hybrid DFT (HSE06) predicts that HgCd₂S₂Te (#44) has an energy of formation of -0.55 eV per atom. DFT-PBEsol gives ZnAl₂Se₄ (zinc aluminum selenide) (#121) a volume of 23.4 Å³ per atom. In experiments on ZnAl2Se4 (I-4), the volume is 23.58 Å³/atom (diffraction).